Measurements on LiGaS2 (Pna21) find a volume of 20.01 Å³/atom (diffraction).
Task: estimate the PBE+D3 result for rhombohedral lithium gallium disulfide (space group No. 160).
Answer: V/N 19.7 Å3/atom

Experimentally, RbH (Fm-3m) has a volume of 27.35 Å³/atom (298 K, diffraction).
Q: What does GGA-PBE give for NaCl-type rubidium hydride?
A: The V/N is 27.9 Å3/atom.